Calculated properties

Within LAK, Sc2OSeTe in Cm (remark: doubtful: the cells may differ in a second way, such as a distortion that only some of them made, so their differences needn't come from the stated change) is found to have a mean density of states in a window of roughly ±0.4 eV centred on E_F of 0.086 states/eV per atom.
Within GLLB-SC, LiC in Immm (+1.2% biaxial strain in the (001) plane) is found to have a computed bandgap of 5.9 eV.
Within DFT-PBEsol, Ba2TiVS6 in P-3m1, #164 (under biaxial strain of +0.75% in the (0001) plane) is found to have a unit cell dimension a of 6.711 Å, a cell parameter along the c axis of 5.560 Å, a density of 4.332 g/cm3, an average nearest-neighbor distance of 2.566 Å, a shortest bond length from Ba to its first coordination sphere of 3.343 Å and a first-shell Ba bond distance (max.) of 3.429 Å.
As measured, CO2 (Pa-3) has a volume of 14.82 Å³/atom (150 K, diffraction). carbon dioxide in P6_222, #180 was studied in DFT-PBE, where its volume equals 8 Å³ per atom.
Experiment gives ScPb2NbO6 (alloy, Pm-3m) a band gap of 3.2 eV (optical absorption edge). Within hybrid DFT (HSE06), ScPb2NbO6 in Amm2, #38 is found to have a computed bandgap of 3.9 eV.
Ta2V3Si in P6_3/mmc, #194 was studied in DFT-PBEsol, where its mean density of states in a window of roughly ±0.4 eV centred on E_F equals 0.986 states/eV per atom.
CoNiGe2 in Pmc2_1, #26 was studied in DFT (r2SCAN) (remark: doubtful: it includes the strain energy of another functional's geometry), where its enthalpy of formation equals -0.2 eV per atom.
Within DFT-PBEsol, silver chromium disulfide in R3m, #160 (under biaxial strain of +2% in the (0001) plane) (remark: without LO-TO splitting) is found to have a highest-frequency Γ mode without LO–TO splitting of 373 cm⁻¹.